Computed values

1. cubic CuO<sub>3</sub>W [Pm-3m, No. 221]: MACE-MPA-0 (machine-learned potential) volume 12 A^3/atom
2. low-temperature 2H-barium manganese trioxide, [0001] axis strained uniaxially by +0.5%: MACE-MPA-0 (machine-learned potential) volume 15 A^3/atom; vs measured: unstrained BaMnO3 (P63cm): volume = 13.46 Å³/atom (diffraction)
3. cubic Mn<sub>2</sub>O<sub>6</sub>SbSc [Fm-3m, No. 225]: MACE-MPA-0 (machine-learned potential) (remark: not the ground state) volume 13 A^3/atom
4. Hf3CN2 [Cmmm]: PET-OMat-S (machine-learned potential) volume 12 A^3/atom
5. monoclinic AuPt [Pm, No. 6]: EAM (force field) volume 17 A^3/atom
6. Te [Pm-3m], -0.75% biaxial strain in the (110) plane: DFT (PBEsol) volume 31 A^3/atom; vs measured: unstrained Te (P3121): volume = 33.99 Å³/atom (diffraction)
7. trigonal Cu<sub>2</sub>Li [P-3m1, No. 164]: PET-OMAD-S (machine-learned potential) volume 12 A^3/atom
8. orthorhombic AsIn<sub>3</sub>P<sub>2</sub> [Pmm2, No. 25], ε<sub>biax</sub> = -1% in the (001) plane: DFT (PBEsol) volume 26 A^3/atom